DFT (PBEsol) gives YBi2O4F (#123) a mass density of 8.030 g/cm3, a ⟨dNN⟩ of 2.352 Å, a lattice parameter a of 3.796 Å, a cell length c of 8.464 Å and an avg. NN distance at the F site (20 neighbors) of 3.406 Å.

DFT (PBEsol) gives HfMoVC2 (#160) a mass density of 9.831 g/cm3, a ⟨dNN⟩ of 2.114 Å, a lattice parameter a of 3.088 Å, a cell length c of 21.44 Å and an avg. NN distance at the Mo site (3 neighbors) of 2.062 Å.

DFT (PBEsol) gives Au2Al3Ga (Pn-3m) a mass density of 8.328 g/cm3, a ⟨dNN⟩ of 2.603 Å, a lattice parameter a of 6.011 Å, a Ga–neighbour distance averaged over the 4 closest atoms of 2.603 Å and an Al–neighbour distance averaged over the 4 closest atoms of 2.603 Å.

Experimentally, ScN (Fm-3m) has a density of 4.21 g/cm³ (cubic, theoretical (fully dense) density) and a = 4.44 Å (diffraction). DFT (PBEsol) predicts that rock-salt scandium mononitride (#225) has a mass density of 4.377 g/cm3, a ⟨dNN⟩ of 2.236 Å, a lattice parameter a of 4.473 Å and an avg. NN distance at the Sc site (6 neighbors) of 2.236 Å.

Measurements on CoTe (P63/mmc) find a density of 8.8 g/cm³ (hexagonal, 298 K) and a = 3.89 Å (NiAs type, nominal composition). DFT (PBEsol) gives CoTe (P63/mmc) a mass density of 9.265 g/cm3, a ⟨dNN⟩ of 2.577 Å, a lattice parameter a of 3.853 Å, a cell length c of 5.202 Å and an avg. NN distance at the Co site (8 neighbors) of 2.583 Å.

DFT (PBEsol) predicts that Na4Br3Cl (#221) has a mass density of 3.054 g/cm3, a ⟨dNN⟩ of 2.922 Å, a lattice parameter a of 5.844 Å, a Cl–neighbour distance averaged over the 6 closest atoms of 2.922 Å and a Br–neighbour distance averaged over the 6 closest atoms of 2.922 Å.

When V3Ge (Pm-3n) is measured, a = 4.769 Å (beta-W type (A15), X-ray diffraction). DFT (PBEsol) gives A15-type V3Ge a mass density of 7.190 g/cm3, a ⟨dNN⟩ of 2.422 Å, a lattice parameter a of 4.705 Å and an avg. NN distance at the Ge site (12 neighbors) of 2.630 Å.

In experiments on RuSb2 (Pnnm), the density is 9.18 g/cm³ (loellingite, 298 K) and a = 5.951, b = 6.674, c = 3.179 Å (X-ray diffraction, on the paper's own axes). DFT (PBEsol) gives marcasite-type ruthenium diantimonide (#58) a mass density of 9.082 g/cm3, a ⟨dNN⟩ of 2.615 Å, a lattice parameter a of 5.954 Å, a lattice constant b of 6.663 Å, a cell length c of 3.176 Å and an avg. NN distance at the Sb site (4 neighbors) of 2.700 Å.

DFT (r2SCAN) predicts that ScPt2Ga (#225) has a mass density of 12.98 g/cm3, a ⟨dNN⟩ of 2.758 Å, a lattice parameter a of 6.370 Å and an avg. NN distance at the Ga site (8 neighbors) of 2.758 Å.

DFT (PBEsol) predicts that BAlP2 (#160) has a mass density of 2.619 g/cm3, a ⟨dNN⟩ of 2.076 Å, a lattice parameter a of 3.504 Å, a cell length c of 17.84 Å and an avg. NN distance at the B site (4 neighbors) of 2.074 Å.

Experiment gives unstrained TaC (rock salt, Fm-3m) a density of 14800 kg/m³, or 14.8 g/cm³. DFT (PBEsol) predicts that rock-salt TaC (Fm-3m) (+1.6% biaxial strain in the (001) plane) has a mass density of 14.26 g/cm3, a ⟨dNN⟩ of 2.208 Å, a minimum first-shell distance around C of 2.208 Å, a distance from C to its farthest first-shell neighbor of 2.255 Å and a strain along the (001) plane normal of -0.528 %.

DFT (PBEsol) gives TiMo (#221) a mass density of 7.824 g/cm3, a ⟨dNN⟩ of 2.707 Å, a lattice parameter a of 3.125 Å and an avg. NN distance at the Mo site (8 neighbors) of 2.707 Å.

Experimentally, CdSe (P63mc) has a density of 5.74 g/cm³ (300 K). DFT (r2SCAN) gives rock-salt cadmium selenide a mass density of 6.897 g/cm3, a ⟨dNN⟩ of 2.845 Å, a lattice parameter a of 5.691 Å and a shortest interatomic distance involving Cd of 2.845 Å.

Experiment gives unstrained InP (F-43m) a density of 4.787 g/cm³ (300 K). DFT (PBEsol) predicts that cubic indium(III) phosphide (#216) (-2% biaxial strain in the (110) plane) has a mass density of 4.881 g/cm3, a ⟨dNN⟩ of 2.518 Å, a minimum first-shell distance around P of 2.518 Å, a distance from P to its farthest first-shell neighbor of 2.535 Å and a strain along the (110) plane normal of 1.535 %.

In experiments on TiAg (P4/nmm), a = 2.903 Å. DFT (PBEsol) predicts that TiAg (#129) has a mass density of 7.882 g/cm3, a ⟨dNN⟩ of 2.750 Å, a lattice parameter a of 3.234 Å, a cell length c of 6.275 Å and an avg. NN distance at the Ti site (14 neighbors) of 2.956 Å.

DFT (r2SCAN) predicts that W3Nb (#221) has a mass density of 15.94 g/cm3, a ⟨dNN⟩ of 2.874 Å, a lattice parameter a of 4.064 Å and an avg. NN distance at the Nb site (12 neighbors) of 2.874 Å.

Measurements on TiC (Fm-3m) find a density of 4.91 g/cm³ (293 K). DFT (PBEsol) predicts that B3 titanium monocarbide has a mass density of 3.867 g/cm3, a ⟨dNN⟩ of 2.029 Å, a lattice parameter a of 4.685 Å and an avg. NN distance at the Ti site (4 neighbors) of 2.029 Å.

DFT (PBEsol) gives LiGa2 (Fm-3m) a mass density of 4.824 g/cm3, a ⟨dNN⟩ of 2.539 Å, a lattice parameter a of 5.863 Å and an avg. NN distance at the Li site (8 neighbors) of 2.539 Å.

In experiments on LaRuSi3 (I4mm), a = 4.264 Å (single crystal, 300 K, single-crystal X-ray diffraction). DFT (PBEsol) predicts that LaRuSi3 (I4mm) has a mass density of 6.082 g/cm3, a ⟨dNN⟩ of 2.504 Å, a lattice parameter a of 4.228 Å, a cell length c of 9.906 Å and an avg. NN distance at the Ru site (5 neighbors) of 2.358 Å.

DFT (PBEsol) gives IrAu (P-6m2) a mass density of 20.81 g/cm3, a ⟨dNN⟩ of 2.760 Å, a lattice parameter a of 2.760 Å, a cell length c of 4.709 Å and an avg. NN distance at the Au site (12 neighbors) of 2.801 Å.

When unstrained GaAs (cubic, F-43m) is measured, the density is 5.32 g/cm³ (298 K). DFT (PBEsol) predicts that zinc-blende GaAs (F-43m) (-3% biaxial strain in the (001) plane) has a mass density of 5.474 g/cm3, a ⟨dNN⟩ of 2.426 Å, a minimum first-shell distance around Ga of 2.426 Å, a distance from Ga to its farthest first-shell neighbor of 2.426 Å and a strain along the (001) plane normal of 2.656 %.

DFT (PBEsol) predicts that TaMo (#129) has a mass density of 14.04 g/cm3, a ⟨dNN⟩ of 2.745 Å, a lattice parameter a of 3.184 Å, a cell length c of 6.462 Å and an avg. NN distance at the Ta site (8 neighbors) of 2.798 Å.

DFT (PBEsol) gives Ir2RhPt (#139) a mass density of 20.04 g/cm3, a ⟨dNN⟩ of 2.712 Å, a lattice parameter a of 3.835 Å, a cell length c of 7.690 Å and an avg. NN distance at the Ir site (12 neighbors) of 2.714 Å.

DFT (PBEsol) predicts that GaBP2 (P-4m2) has a mass density of 3.824 g/cm3, a ⟨dNN⟩ of 2.103 Å, a B–neighbour distance averaged over the 4 closest atoms of 2.041 Å and a Ga–neighbour distance averaged over the 4 closest atoms of 2.290 Å.

Experimentally, Cs2AgInBr6 (Fm-3m) has a = 11 Å (cubic double perovskite, powder, XRD). DFT (r2SCAN) gives double perovskite cesium silver indium bromide (#225) a mass density of 4.745 g/cm3, a ⟨dNN⟩ of 2.957 Å, a lattice parameter a of 11.06 Å and an avg. NN distance at the In site (6 neighbors) of 2.702 Å.

DFT (PBEsol) predicts that WRe (#221) has a mass density of 20.26 g/cm3, a ⟨dNN⟩ of 2.701 Å, a lattice parameter a of 3.118 Å and an avg. NN distance at the Re site (8 neighbors) of 2.701 Å.

DFT (PBEsol) gives HfAlB4 (#47) a mass density of 7.564 g/cm3, a ⟨dNN⟩ of 1.973 Å, a Hf–neighbour distance averaged over the 12 closest atoms of 2.451 Å and an Al–neighbour distance averaged over the 12 closest atoms of 2.428 Å.

As measured, unstrained CaF2 (fluorite, Fm-3m) has a density of 3.2 g/cm³ (specific gravity). DFT (PBEsol) predicts that fluorite calcium fluoride (-3% biaxial strain in the (001) plane) has a mass density of 3.389 g/cm3, a ⟨dNN⟩ of 2.317 Å, a minimum first-shell distance around F of 2.317 Å, a distance from F to its farthest first-shell neighbor of 2.317 Å and a strain along the (001) plane normal of 1.849 %.

DFT (PBEsol) gives Heusler LiPd2Ge (#225) (-1% uniaxial strain along [001]) a mass density of 9.043 g/cm3, a ⟨dNN⟩ of 2.593 Å, a minimum first-shell distance around Ge of 2.593 Å, a distance from Ge to its farthest first-shell neighbor of 2.593 Å and a mean ε_trans of 0.522 %.

DFT (r2SCAN) gives YCdGe (#194) a mass density of 6.839 g/cm3, a ⟨dNN⟩ of 2.826 Å, a lattice parameter a of 4.558 Å, a cell length c of 7.395 Å and an avg. NN distance at the Cd site (3 neighbors) of 2.631 Å.

DFT (PBEsol) gives C15 HfZn2 (#227) (+0.8% biaxial strain in the (001) plane) a mass density of 10.76 g/cm3, a ⟨dNN⟩ of 2.702 Å, a minimum first-shell distance around Zn of 2.559 Å, a distance from Zn to its farthest first-shell neighbor of 2.577 Å and a strain along the (001) plane normal of -0.620 %.

When Cs2ZrCl6 (Fm-3m) is measured, the density is 3.33 g/cm³ (cubic) and a = 10.43 Å (K2PtCl6 type (J1_1)). DFT (r2SCAN) predicts that cesium hexachlorozirconate (Cs2ZrCl6) (#225) has a mass density of 3.283 g/cm3, a ⟨dNN⟩ of 2.751 Å, a lattice parameter a of 10.48 Å and an avg. NN distance at the Zr site (6 neighbors) of 2.477 Å.